| formula | symmetry | system | functional | remark | result | observed |
|---|---|---|---|---|---|---|
| HfGe | #194 | - | PBEsol | - | density of states within about 0.2 eV of the Fermi energy 0.131 states/eV per atom; free-carrier plasma energy averaged over all directions 2.694 eV; Drude plasma energy ħω_p along the c axis 3.190 eV; directionally averaged resistivity–mean free path product 47.34 10⁻¹⁶ Ω m²; in-plane ρ0 × λ (⊥ c) 57.66 10⁻¹⁶ Ω m²; (ρλ)_c 34.86 10⁻¹⁶ Ω m² | - |
| Al4GaRhSc | #123 | - | OFR2 | - | density of states within about 0.2 eV of the Fermi energy 0.275 states/eV per atom | - |
| Al | Fm-3m | -1.2% uniaxial strain along [111] | LAK | - | density of states within about 0.2 eV of the Fermi energy 0.336 states/eV per atom; average Fermi velocity 15.59 10⁵ m/s; free-carrier plasma energy averaged over all directions 12.32 eV; in-plane Drude plasma frequency 12.42 eV; Drude plasma energy ħω_p along the c axis 12.12 eV; directionally averaged resistivity–mean free path product 5.514 10⁻¹⁶ Ω m² | unstrained Al (Fm-3m): plasma energy = 14.98 eV, plasma energy = 15.2 eV (from fit of measured dielectric function to free-electron model, optical), product of resistivity and mean free path = 7.6 10⁻¹⁶ Ω m² (single crystal, by Fuchs' model, residual resistivity against thickness) |
| CaZn2GaSi | I-4m2 | - | HSE06 | - | density of states within about 0.2 eV of the Fermi energy 0.173 states/eV per atom | - |
| Pd2La2SiAs | #187 | - | HSE06 | - | density of states within about 0.2 eV of the Fermi energy 0.331 states/eV per atom | - |
| Pt3Zn2Sb | P-3m1 | on the lattice of Rh3Zn2Sb | HSE06 | - | density of states within about 0.2 eV of the Fermi energy 0.289 states/eV per atom | - |
| Zr2GaC | P63/mmc | - | PBEsol | - | density of states within about 0.2 eV of the Fermi energy 0.359 states/eV per atom; GH 94.17 GPa; VRH Young's modulus 229.8 GPa; energy relative to the R3m phase -25.75 meV per atom; Poisson's ratio (Voigt–Reuss–Hill average) 0.220; longitudinal sound velocity vl (polycrystalline) 6.306 km/s | - |
| V4NbTa | #216 | - | rev-vdW-DF2 | - | density of states within about 0.2 eV of the Fermi energy 1.538 states/eV per atom | - |
| RuIrCaGe2 | #119 | in the CaCoRuGe2 lattice | optB86b-vdW | - | density of states within about 0.2 eV of the Fermi energy 0.552 states/eV per atom | - |
| D022 InPd3 | - | 2.5 GPa | vdW-DF2 | - | density of states within about 0.2 eV of the Fermi energy 0.411 states/eV per atom; average Fermi velocity 6.401 10⁵ m/s | - |
| PtTiS2Se2 | #156 | uniaxial [1-100] strain of -3%, laterally clamped | rVV10 | - | density of states within about 0.2 eV of the Fermi energy 0.220 states/eV per atom; strain-induced change in total energy 8.181 meV per atom; uniaxial stress (tension positive) -4.136 GPa | - |
| IrTiSi2 | #31 | - | r²SCAN | - | density of states within about 0.2 eV of the Fermi energy 0.469 states/eV per atom | - |
| AuTiSi2 | #123 | in the TiAuAl2 lattice | vdW-DF3-opt1 | - | density of states within about 0.2 eV of the Fermi energy 0.587 states/eV per atom; average Fermi velocity 4.374 10⁵ m/s | - |
| Zn2Au2Pd | #166 | -1.5% (0001) biaxial strain, out-of-plane dimension fixed | r²SCAN+D3(BJ) | - | density of states within about 0.2 eV of the Fermi energy 0.194 states/eV per atom; strain-induced change in total energy 8.830 meV per atom; average in-plane stress (tensile positive) -6.449 GPa | - |
| Sc3ZnAl2 | P4/mmm | -1.5% biaxial strain in the (110) plane | PBEsol | - | density of states within about 0.2 eV of the Fermi energy 0.565 states/eV per atom; strain-induced change in total energy 5.277 meV per atom; average in-plane stress (tensile positive) -3.113 GPa | - |
| CuAuSrGe2 | #119 | (001) biaxial strain, ε = +0.75% | LDA | - | density of states within about 0.2 eV of the Fermi energy 0.306 states/eV per atom; strain-induced change in total energy 0.663 meV per atom; average in-plane stress (tensile positive) 0.965 GPa | - |
| InIr2Y2 | #71 | (100) biaxial strain, ε = +3% | HSE06 | - | density of states within about 0.2 eV of the Fermi energy 0.456 states/eV per atom; strain-induced change in total energy 17.79 meV per atom; average in-plane stress (tensile positive) 4.216 GPa | - |
| Al3Ni5 | #65 | - | r²SCAN | - | density of states within about 0.2 eV of the Fermi energy 0.471 states/eV per atom | - |
| TiO | P-62m | - | LDA | - | density of states within about 0.2 eV of the Fermi energy 0.181 states/eV per atom | - |
| Ni2Al3 | #71 | - | BEEF-vdW | - | density of states within about 0.2 eV of the Fermi energy 0.438 states/eV per atom | - |
| PtCaN | #131 | (110) biaxial strain, ε = +3% | r²SCAN+SOC | - | density of states within about 0.2 eV of the Fermi energy 0.287 states/eV per atom; strain-induced change in total energy 10.21 meV per atom; average in-plane stress (tensile positive) 3.117 GPa | - |
| B2 CoGa | Pm-3m | - | optPBE-vdW | - | density of states within about 0.2 eV of the Fermi energy 0.758 states/eV per atom; average Fermi velocity 2.547 10⁵ m/s | - |
| AgSb | #225 | - | PBEsol | - | density of states within about 0.2 eV of the Fermi energy 0.489 states/eV per atom; average Fermi velocity 11.62 10⁵ m/s; free-carrier plasma energy averaged over all directions 8.979 eV; directionally averaged resistivity–mean free path product 7.447 10⁻¹⁶ Ω m² | - |
| Zr2RuN3 | P-3m1 | on the lattice of Zr2NbN3 | PBEsol | - | density of states within about 0.2 eV of the Fermi energy 0.367 states/eV per atom; free-carrier plasma energy averaged over all directions 4.818 eV; in-plane Drude plasma frequency 4.632 eV; Drude plasma energy ħω_p along the c axis 5.170 eV; directionally averaged resistivity–mean free path product 12.19 10⁻¹⁶ Ω m²; in-plane ρ0 × λ (⊥ c) 13.54 10⁻¹⁶ Ω m² | - |
| Ag2CuCa3 | #123 | - | r²SCAN | - | density of states within about 0.2 eV of the Fermi energy 0.763 states/eV per atom; free-carrier plasma energy averaged over all directions 6.231 eV; in-plane Drude plasma frequency 6.209 eV; Drude plasma energy ħω_p along the c axis 6.273 eV; directionally averaged resistivity–mean free path product 9.664 10⁻¹⁶ Ω m²; in-plane ρ0 × λ (⊥ c) 9.621 10⁻¹⁶ Ω m² | - |
| AlGa4N4As | #160 | - | r²SCAN | - | density of states within about 0.2 eV of the Fermi energy 0.103 states/eV per atom | - |
| Zn2ScHf | #225 | - | rSCAN | - | density of states within about 0.2 eV of the Fermi energy 0.808 states/eV per atom; average Fermi velocity 2.710 10⁵ m/s | - |
| GaIn3Te6 | #146 | - | r²SCAN | - | density of states within about 0.2 eV of the Fermi energy 0.147 states/eV per atom | - |
| GaMnIr2 | #123 | - | PBEsol | - | density of states within about 0.2 eV of the Fermi energy 0.670 states/eV per atom; average Fermi velocity 2.739 10⁵ m/s; spin polarization ratio near the Fermi energy 88.04 %; maximum local spin moment 3.485 μB | - |
| MoSbBi | I4/mmm | +1.5% biaxial strain in the (001) plane | LDA | doubtful | density of states within about 0.2 eV of the Fermi energy 0.577 states/eV per atom | - |
| Hf2ZnC | P63/mmc | - | HSEsol | - | density of states within about 0.2 eV of the Fermi energy 0.379 states/eV per atom | - |
| MoCr7 | I4/mmm | +1% biaxial strain in the (001) plane | LDA | - | density of states within about 0.2 eV of the Fermi energy 0.784 states/eV per atom | - |